Calculated properties

Hf3AlB8 (P6/mmm) | DFT (r2SCAN) | calculated energy band gap: 0.00 eV
Ga3BO6 (Pnma) | hybrid DFT (HSE06) | calculated energy band gap: 4.92 eV
half-Heusler LiMgAs | r2SCAN+rVV10 | calculated energy band gap: 1.72 eV
MgCd2Se3 (Cc) | DD-RSH-CAM with spin-orbit coupling | calculated energy band gap: 2.67 eV
barium metaniobate (Pmma) | r2SCANh | calculated energy band gap: 3.15 eV [experimental value: BaNb2O6 (C2221): band gap = 3.77 eV (powder, diffuse reflectance)]
Nb5Ga3 (I4/mcm) | DFT (r2SCAN) | calculated energy band gap: 0.00 eV [experimental value: band gap = 0 eV (tetragonal, a metal, no gap)]
Ge(TeO3)2 (P2_1/c) | r2SCANh | calculated energy band gap: 5.34 eV
calcium tantalum gallium silicate (P321) | r2SCANh | calculated energy band gap: 5.71 eV
AgMg2GaTe4 (I-42m) | hybrid DFT (HSE06) | calculated energy band gap: 2.13 eV
Ti6N5 (C2/m) | DFT (r2SCAN) | calculated energy band gap: 0.00 eV
Ga4GeSb2Se (I-4) | hybrid DFT (HSE06) | calculated energy band gap: 0.82 eV
inverse spinel MgGa2O4 (Imma) | hybrid DFT (HSE06) | calculated energy band gap: 4.55 eV
BiGa2Se4 (P4/nnc) | HSE06+D3 | calculated energy band gap: 2.65 eV
AgInTeSe (Cc) | hybrid DFT (HSE06) | calculated energy band gap: 0.92 eV
Hf2TiO6 (Pbcn) | DD-r2SCANH with spin-orbit coupling | calculated energy band gap: 5.70 eV
ZnBeO2 (I-42d) | hybrid DFT (HSE06) | calculated energy band gap: 4.55 eV